{"compound": "ordered K₂Te₀.₇₅Se₀.₂₅", "space_group": "Pm3̄m, No. 221", "method": "PBEsol", "remark": "doubtful", "hole mass (harmonic mean over directions) [m_e]": 2.405}
{"compound": "LaAlO₃", "space_group": "Imma, No. 74", "system": "under an applied pressure of 8 GPa", "method": "PBEsol", "volume [Å³ per atom]": 10, "experiment": "LaAlO3 (Pm-3m) at ambient pressure: volume = 11.11 Å³/atom (diffraction)"}
{"compound": "Ga3SeS2", "space_group": "C2/m", "system": "+1.6% biaxial strain in the (010) plane", "method": "PBE+D3(BJ)", "longest distance from S to its first shell of neighbours [Å]": 2.366, "strain normal to the (010) plane [%]": -0.527}
{"compound": "GeNbCSn", "space_group": "Pmm2, No. 25", "method": "r2SCAN+rVV10", "density of states within about 0.2 eV of the Fermi level [states/eV per atom]": 0.534, "mean Fermi velocity [10⁵ m/s]": 4.624}
{"compound": "WMo3S6Se2", "space_group": "P3m1", "system": "+4.5% biaxial strain in the (0001) plane", "method": "GFN1-xTB (tight binding)", "volume [Å³ per atom]": 19}
{"compound": "Au₃AlGa₂S₃Se₃", "space_group": "Cm, No. 8", "method": "r2SCAN", "density of states within about 0.4 eV of the Fermi level [states/eV per atom]": 0.204}
{"compound": "MoReS₃Te", "space_group": "P3m1, No. 156", "method": "r2SCAN", "remark": "doubtful: it includes the strain energy of another functional's geometry", "energy of formation [eV per atom]": -0.5}
{"compound": "ordered Sn₀.₂₅Ge₀.₂₅Si₀.₅O₂", "space_group": "Imm2, No. 44", "system": "+1.5% uniaxial deformation along [010], cell otherwise fixed", "method": "rSCAN", "hole mass (harmonic mean over directions) [m_e]": 1.411}
{"compound": "Li₂ScInO₄", "space_group": "I4̄m2, No. 119", "method": "r2SCAN", "remark": "without LO-TO splitting", "top optical phonon [cm⁻¹]": 589}
{"compound": "Y₃BiO₄Se₂", "space_group": "Amm2, No. 38", "system": "biaxially strained by +1% in the (010) plane", "method": "r2SCAN+rVV10", "energy relative to the unstrained cell [meV/atom]": 1.667, "mean in-plane stress, positive in tension [GPa]": 1.768}
{"compound": "Cu3IBr2", "space_group": "P-3m1", "method": "PBE", "remark": "doubtful", "density of states within about 0.2 eV of the Fermi level [states/eV per atom]": 0.108}
{"compound": "RuFe₂Ni", "space_group": "P4/mmm, No. 123", "system": "uniaxial strain ε = +3% along [001]", "method": "PBEsol", "remark": "doubtful", "energy relative to the unstrained cell [meV/atom]": 6.145}
{"compound": "GaB₂N₂P", "space_group": "P3m1, No. 156", "method": "PET-OMAD-S (machine-learned potential)", "volume [Å³ per atom]": 10}
{"compound": "delta3-MoN", "system": "biaxially strained by -1% in the (0001) plane", "method": "BLYP", "density of states within about 0.4 eV of the Fermi level [states/eV per atom]": 0.415}
{"compound": "Zr₂NbO₆", "space_group": "P3̄m1, No. 164", "method": "PBE", "density of states within about 0.2 eV of the Fermi level [states/eV per atom]": 0.664}
{"compound": "CaB₂CrO₆", "space_group": "R3̄, No. 148", "method": "PBE", "net moment [μB per atom]": 0.2}
{"compound": "Ba₂LaFeO₆", "space_group": "Fm3̄m, No. 225", "method": "PBE", "density [g/cm³]": 6.200, "mean distance to the nearest neighbour [Å]": 2.154, "lattice constant a [Å]": 8.461, "mean distance from the Ba site to its 6 nearest neighbours [Å]": 3.000}
{"compound": "ZnGeCSe", "space_group": "I2₁2₁2₁, No. 24", "system": "biaxially strained by +4.5% in the (100) plane", "method": "PBEsol", "calculated smallest direct gap [eV]": 0.538}
{"compound": "2H-Si₀.₅Ge₀.₅", "system": "biaxially strained by -1.6% in the (0001) plane", "method": "GW (G0W0 from PBE)", "calculated smallest direct gap [eV]": 1.220}
{"compound": "Ni₂CoSn", "space_group": "F4̄3m, No. 216", "method": "WC", "remark": "not the ground state", "net moment [μB per atom]": 0.2}
{"compound": "SnBi", "space_group": "P6₃/mmc, No. 194", "method": "r2SCAN", "energy of formation [eV per atom]": 0.1}
{"compound": "B2 RhAl", "method": "PBEsol", "volume [Å³ per atom]": 13}
{"compound": "ferroelectric LiNbO₃", "system": "biaxially strained by -1.5% in the (112̄0) plane", "method": "GLLB-SC", "calculated smallest direct gap [eV]": 6.033, "experiment": "unstrained LiNbO3 (R3c): smallest direct gap = 4.0 eV (single crystal, 298 K, direct transition)"}
{"compound": "LaYAl2O6", "space_group": "R32", "system": "-1.2% uniaxial strain along [0001]", "method": "PBEsol", "energy relative to the unstrained cell [meV/atom]": 1.727, "uniaxial stress, positive in tension [GPa]": -4.223, "hole mass (harmonic mean over directions) [m_e]": 0.959}
{"compound": "BaTiO₃", "space_group": "Amm2, No. 38", "system": "uniaxial strain ε = +1% along [010]", "method": "PBE", "volume [Å³ per atom]": 14, "experiment": "unstrained BaTiO3 (Amm2): volume = 12.85 Å³/atom (diffraction)"}
{"compound": "ordered Mg₀.₅Cd₀.₅Te", "space_group": "R3m, No. 160", "system": "ε_biax = -3% in the (0001) plane, all other strains zero", "method": "HSE06@PBE", "calculated smallest direct gap [eV]": 2.286}
{"compound": "CaMgO₂", "space_group": "Fd3̄m, No. 227", "method": "revPBE+D3(BJ)", "remark": "doubtful: it includes the strain energy of another functional's geometry", "energy of formation [eV per atom]": -2.8}
{"compound": "AlN", "space_group": "F-43m", "system": "+2.25% biaxial strain in the (111) plane", "method": "PBEsol", "energy relative to the unstrained cell [meV/atom]": 15.37, "mean in-plane stress, positive in tension [GPa]": 10.19}
{"compound": "Sc₄IrPtGa₂", "space_group": "R3̄m, No. 166", "method": "PBEsol", "lattice constant a [Å]": 4.621, "lattice constant c [Å]": 22.64, "density [g/cm³]": 8.407, "mean distance to the nearest neighbour [Å]": 2.812, "shortest distance from Sc to its first shell of neighbours [Å]": 2.808, "longest distance from Sc to its first shell of neighbours [Å]": 2.855}
{"compound": "Ag₃Zn₃Si₂", "space_group": "Pmm2, No. 25", "method": "PET-OMat-S (machine-learned potential)", "remark": "doubtful: it relaxed to a cell whose proportions differ from the given one's by over 8%", "energy of formation [eV per atom]": 0.2}
{"compound": "LuTi5", "space_group": "P6/mmm", "method": "PBEsol", "density of states within about 0.2 eV of the Fermi level [states/eV per atom]": 1.753}
{"compound": "VNbTa₂Si₂", "space_group": "Amm2, No. 38", "system": "under an applied pressure of 6 GPa", "method": "PET-OMat-S (machine-learned potential)", "volume [Å³ per atom]": 15}